DFT results

Crystal  Symmetry  System  Theory  Remark  Result  observed
Sb2Se2Te  R3m  uniaxial strain ε = -2% along [0001]  DFT (LDA)  -  volume 27.2 A^3/atom  unstrained Sb2Se2Te (R3m): volume 28.79 Å³/atom (diffraction)
HfTaN  Pmn21  -  DFT-PBEsol  -  polycrystalline longitudinal sound velocity 5.429 km s⁻¹; polycrystalline transverse sound velocity 3.133 km s⁻¹; elastic Debye temperature θD 430.5 K  -
SrPbF6  R-3  -  HSE06+BSE  -  electron–hole binding energy of the lowest direct excitonic state 2.059 eV; energy of the first bright exciton 3.292 eV; refractive index at λ = 589 nm from the Bethe–Salpeter equation 1.733  -
LaZnSn2  P4/nmm  -  DFT-r2SCAN  -  wavenumber of the lowest-lying optical phonon at the Brillouin zone centre (negative if imaginary) 49.42 cm^-1  -
HgZn2S2Se  Imm2  -  DFT-PBEsol  -  computed energy band gap 0.55 eV  -
Ti2WNi  Fm-3m  uniaxial strain ε = +0.5% along [001]  MACE-MPA-0 (machine-learned potential)  without LO-TO splitting  ω_max(Γ) 195 cm^-1  -
reidite (ZrSiO4)  I41/a  at 5 GPa  DFT-PBEsol  -  volume 9.6 A^3/atom  ZrSiO4 (I41/a) at ambient pressure: volume 10.09 Å³/atom (diffraction)
LaCr2Si2C  P4/mmm  ε = +1% along [001], all other strain components zero  r²SCAN+rVV10  -  density of electronic states g(E) within roughly 0.2 eV on either side of the Fermi level 0.571 states/eV per atom; strain energy per atom 1.253 meV/atom; uniaxial stress (tension positive) 2.719 GPa  -
LaFClI  R3m  -  TPSSh  -  computed Eg (direct) 3.980 eV  -
Ba2PbSrO4  Cmmm  -  MS0  -  volume 19.5 A^3/atom  -
AgMn2InTe4  I-42m  (001)-plane biaxial strain: +1.5%  DFT-PBEsol  -  volume 31.0 A^3/atom  -
LaIrGa3  I4mm  -  DFT-HSE06  -  incompressibility 91 GPa  -
In2AsN  P4/mmm  under 2 GPa pressure  DFT-HSE06  -  density of electronic states g(E) within roughly 0.2 eV on either side of the Fermi level 0.299 states/eV per atom; average Fermi velocity 5.828 10⁵ m/s  -
ZnHgO2  C2/c  (001)-plane biaxial strain: -4.5%  DD-PBE0  -  computed Eg (direct) 2.186 eV  -
VSiW  I4mm  -  optB86b-vdW  -  volume 13.8 A^3/atom  -
Ta2O5  Cmmm  under 3 GPa pressure  DFT-PBEsol  -  unit cell dimension a 3.828 Å; unit-cell edge length b 12.96 Å; lattice parameter c 3.852 Å; mass density 7.682 g/cm³; mean nearest-neighbour distance 1.928 Å; d_min(O–first shell) 1.895 Å  Ta2O5 (phase not stated) at ambient pressure: density 7.93 g/cm³ (298 K)
TaAu  Cmme  at 10 GPa  DFT-r2SCAN  -  unit cell dimension a 3.773 Å; unit-cell edge length b 4.169 Å; lattice parameter c 8.533 Å; mass density 18.70 g/cm³; mean nearest-neighbour distance 2.802 Å; d_min(Ta–first shell) 2.802 Å  -
Ta4WN5  P-6m2  -  DFT (LDA)  -  density of electronic states g(E) within roughly 0.2 eV on either side of the Fermi level 0.242 states/eV per atom  -
SrW2O6  C2/m  (001)-plane biaxial strain: -0.5%  DFT-PBEsol  without LO-TO splitting  ω_max(Γ) 766 cm^-1  -
HfSe2  R-3m  (0001)-plane biaxial strain: -3%  SCAN+rVV10  -  computed energy band gap 0.20 eV  unstrained HfSe2 (1T): band gap 1.1 eV (indirect)
RbCdBiF6  P312  -  DFT-r2SCAN  -  computed Eg (direct) 5.194 eV  -
Sn3Hg2PbS6  P-31m  -  DFT-PBEsol  -  incompressibility 45 GPa  -
Pd3In  Pm-3m  uniaxial strain ε = -1% along [001]  DFT (LDA)  without LO-TO splitting  ω_max(Γ) 215 cm^-1  -
Ti3Co2Cu  P4/mmm  +3% biaxial strain in the (001) plane  DFT-r2SCAN  doubtful  volume 14.1 A^3/atom  -
Au2InScSe3S  P1  -  HSE12s  -  computed Eg (direct) 1.973 eV  -
Cd2PbZnSe4  I-42m  -  PBEsol+U  -  harmonic mean of the directional hole effective masses 0.547 m0  -
La2AuZn3  Pmm2  -  HSE03  -  density of electronic states g(E) within roughly 0.4 eV on either side of the Fermi level 0.742 states/eV per atom  -
ZnIn4P4S  R3m  -  DFT-PBEsol  -  computed Eg (direct) 0.513 eV  -
WPtCu  P-6m2  on the lattice of NbPtCu  BLYP  -  density of electronic states g(E) within roughly 0.2 eV on either side of the Fermi level 0.465 states/eV per atom; average Fermi velocity 4.860 10⁵ m/s  -
K3TaSeTe3  R3m  uniaxial strain ε = +1.6% along [1-100]  DFT-HSE06  -  volume 38.7 A^3/atom  -
Tl2KGaF6  Fm-3m  -  DFT (LDA)  doubtful: it includes the strain energy of another functional's geometry  formation energy from the elements -2.46 eV per atom  -
Ba3Al2Zn  P4/mmm  -  DFT-HSE06  -  volume 35.6 A^3/atom  -